Simulation summary

Within r²SCAN, Ta2Fe3Si (P63/mmc) is found to have an average volume per atom of 13.2 Å^3/atom.
BaCu2Si (barium copper silicide) (Cmcm) was studied in r²SCAN, where its average volume per atom equals 21.1 Å^3/atom.
BaCeCu2Cl8 (barium cerium copper chloride) (P-3) was studied in r2SCAN+rVV10, where its average volume per atom equals 25.2 Å^3/atom.
Within r2SCAN+rVV10, Rb2Pd3ThS6 (rubidium palladium thorium sulfide) (Fmmm) is found to have an average volume per atom of 25.1 Å^3/atom.
La2BiO5 (lanthanum bismuth oxide) (C2) was studied in r²SCAN, where its average volume per atom equals 16.9 Å^3/atom.
BaV10O17 (barium vanadium oxide) (C2/c) was studied in r2SCAN+U, where its average volume per atom equals 10.8 Å^3/atom.
Sr2La2MgRu3O12 (P1) was studied in r²SCAN, where its average volume per atom equals 12.3 Å^3/atom.
LaNdN2 (lanthanum neodymium nitride) (R-3m) was studied in r²SCAN, where its average volume per atom equals 17.9 Å^3/atom.
Experimentally, Ho1 O14 P5 (C2/c) has a volume of 12.77 Å³/atom (diffraction). Ho1 O14 P5 (C2/c) was studied in r²SCAN, where its average volume per atom equals 12.8 Å^3/atom.
Ca4YSe5 (calcium yttrium selenide) (I4/mmm) was studied in r2SCAN+rVV10, where its average volume per atom equals 25.1 Å^3/atom.
Within r²SCAN, Y2Pd6B (yttrium palladium boride) (R-3m) is found to have an average volume per atom of 16.2 Å^3/atom.
Within r2SCAN+rVV10, Cs2LiTiSb2 (cesium lithium titanium antimonide) (Ibam) is found to have an average volume per atom of 34.5 Å^3/atom.
Sr2Rh2CuGe3 (strontium rhodium copper germanide) (Amm2) was studied in r²SCAN, where its average volume per atom equals 20.0 Å^3/atom.
BaVN3 (barium vanadium nitride) (Cmcm) was studied in r²SCAN, where its average volume per atom equals 15.6 Å^3/atom.
Within r2SCAN+rVV10, Ca2ZnBiSb (calcium zinc bismuth antimonide) (Cmc2_1) is found to have an average volume per atom of 28.3 Å^3/atom.
Within r²SCAN, Fe4 Ge1 Ni2 Si1 (P-4m2) is found to have an average volume per atom of 11.4 Å^3/atom.
Ag7Te2Se2 (Cm) was studied in r²SCAN, where its average volume per atom equals 24.1 Å^3/atom.
In experiments on (C12H14N2)Br2 (P-1), the volume is 11.08 Å³/atom (298 K, diffraction). (C12H14N2)Br2 (P-1) was studied in r2SCAN+rVV10, where its average volume per atom equals 10.5 Å^3/atom.
Within r²SCAN, Mn2GaC MAX phase is found to have an average volume per atom of 11.3 Å^3/atom.
Li4Pm3TmTe8 (lithium promethium thulium telluride) (R-3m) was studied in r2SCAN+rVV10, where its average volume per atom equals 29.2 Å^3/atom.
SrYFe2O6 (strontium yttrium iron oxide) (Pmn2_1) was studied in r2SCAN+U, where its average volume per atom equals 11.4 Å^3/atom.
MnNiPdAu intermetallic (I-4m2) was studied in r²SCAN, where its average volume per atom equals 14.4 Å^3/atom.
Within r²SCAN, WPt3 intermetallic (I4/mmm) is found to have an average volume per atom of 15.2 Å^3/atom.
Within r²SCAN, Hf1 O7 Pb1 Si2 (C2) is found to have an average volume per atom of 12.9 Å^3/atom.
Within r²SCAN, Au5Zn2Al (Pbam) is found to have an average volume per atom of 16.2 Å^3/atom.
Within r²SCAN, CoP2 (P21/c) is found to have an average volume per atom of 12.9 Å^3/atom.
Within r²SCAN, La8IrCu2 (C2/m) is found to have an average volume per atom of 32.3 Å^3/atom.
SnNbCl6 (tin niobium chloride) (C2/m) was studied in r2SCAN+rVV10, where its average volume per atom equals 27.0 Å^3/atom.
Within r²SCAN, Mn6AlGe (manganese aluminum germanide) (Pm-3) is found to have an average volume per atom of 14.2 Å^3/atom.
Within r2SCAN+U, K2MnVCl6 (potassium manganese vanadium chloride) (P2_1/c) is found to have an average volume per atom of 24.4 Å^3/atom.
Fe1 Ni1 O6 Te1 (P4_2nm) was studied in r2SCAN+U, where its average volume per atom equals 10.5 Å^3/atom.
Within r²SCAN, U2NpPuS4 (uranium neptunium plutonium sulfide) (P-1) is found to have an average volume per atom of 22.1 Å^3/atom.